Simulation summary

Experimentally, unstrained BiSBr (Pnma) has a band gap of 1.95 eV (experimental value quoted from Springer Materials). evGW@r²SCAN predicts that bismuth sulfobromide (BiSBr) (P2₁/m) (+1.6% biaxial strain in the (100) plane, other dimensions held) has a calculated bandgap energy of 2.72 eV.

Measurements on unstrained NiSi (Pnma) find a band gap of 0 eV (a metal, no gap). PBEsol gives MnP-type nickel monosilicide (-1% uniaxial strain along [001]) a calculated bandgap energy of 0.00 eV.

In experiments on unstrained RbIO3 (R3m), the optical gap is 4.0 eV (at an unstated temperature). rev-vdW-DF2 predicts that RbIO3 (Pmn21) (on the lattice of CsIO3) has a calculated bandgap energy of 3.29 eV.

LDA (VWN) predicts that MgHgS₂ (P-4m2) has a calculated bandgap energy of 0.93 eV.

As measured, BeTe (F-43m) at ambient pressure has a band gap of 2.8 eV (indirect). HSE06 gives wurtzite beryllium telluride (P6₃mc) (at 1 GPa) a calculated bandgap energy of 2.87 eV.

evGW@r²SCAN gives KIrS₂ (R3m) (+1.5% uniaxial strain along [0001]) a calculated bandgap energy of 2.30 eV.

HSE06 predicts that Mo₇Ag (P4/mmm) has a calculated bandgap energy of 0.00 eV.

HSE06 predicts that Al₄P₃Sb (P3m1) (on the lattice of Ga4P3Sb) has a calculated bandgap energy of 0.87 eV.

HSE06 gives Mg₂Zn₃Se₄Te (R3m) a calculated bandgap energy of 1.54 eV.

r²SCAN+D3(BJ)+SOC gives CuInSn (P4₂/mmc) a calculated bandgap energy of 0.00 eV.

MN15 predicts that LuSc₃N₄ (P-43m) has a calculated bandgap energy of 4.91 eV.

evGW@r²SCAN predicts that ZnZrO3 (Pnma) has a calculated bandgap energy of 5.12 eV.

TASK predicts that MgHg₃S₄ (I-42m) has a calculated bandgap energy of 1.49 eV.

optB86b-vdW gives Pt₇Mg (Fm-3m) a calculated bandgap energy of 0.00 eV.

M06-SX predicts that ZrWSe2Te2 (P2/m) has a calculated bandgap energy of 0.00 eV.

HSEsol predicts that Cd₄STe₃ (R3m) has a calculated bandgap energy of 1.00 eV.

N12-SX gives TiTaWPt (P4mm) a calculated bandgap energy of 0.00 eV.

DD-RSH-CAM predicts that Sr2SSe (R-3m) has a calculated bandgap energy of 3.78 eV.

HSE06 predicts that D022 TaPd₃ (I4/mmm) (-1.5% biaxial strain in the (001) plane) has a calculated bandgap energy of 0.00 eV.

HISS gives Hg₂Cl₃I (Pmm2) a calculated bandgap energy of 2.40 eV.

When HgSe (F-43m) is measured, the band gap is 0.0 eV (zero-gap material). HSE06 predicts that mercury selenide (HgSe) (Pmmn) has a calculated bandgap energy of 0.33 eV.

DD-PBE0+SOC predicts that CaZnOSe (P63mc) (on the lattice of CaZnOS) has a calculated bandgap energy of 3.67 eV.

HISS gives MnPtBr₆ (R-3) a calculated bandgap energy of 2.63 eV.

SCAN+rVV10 gives MgAg₂Al₂ (C2/m) a calculated bandgap energy of 0.00 eV.

HSE06 predicts that Cd₃BeSeTe₃ (R3m) has a calculated bandgap energy of 1.34 eV.

PBEsol gives Pb₄SeS₂Te (Pmmm) a calculated bandgap energy of 0.00 eV.

HISS+SOC predicts that Mg₂VN₃ (C2/c) (on the lattice of Mg2TaN3) has a calculated bandgap energy of 1.87 eV.

r²SCAN+D4 gives Te₄As₃PI₄ (P3m1) (+2.4% uniaxial strain along [1-100]) a calculated bandgap energy of 1.02 eV.

When TlCl (cubic, Pm-3m) is measured, the band gap is 3.2 eV. r²SCAN+rVV10+SOC gives thallium chloride (TlCl) (Cmcm) a calculated bandgap energy of 2.39 eV.

HSE06 predicts that Sc2Te3 (C2/c) has a calculated bandgap energy of 0.57 eV.

LDA (VWN) gives RuNiAl₂ (Fm-3m) a calculated bandgap energy of 0.00 eV.

PBEsol+DMFT gives MnAu₅ (P-62m) (+6.75% shear strain between [0001] and [1-100]) a calculated bandgap energy of 0.00 eV.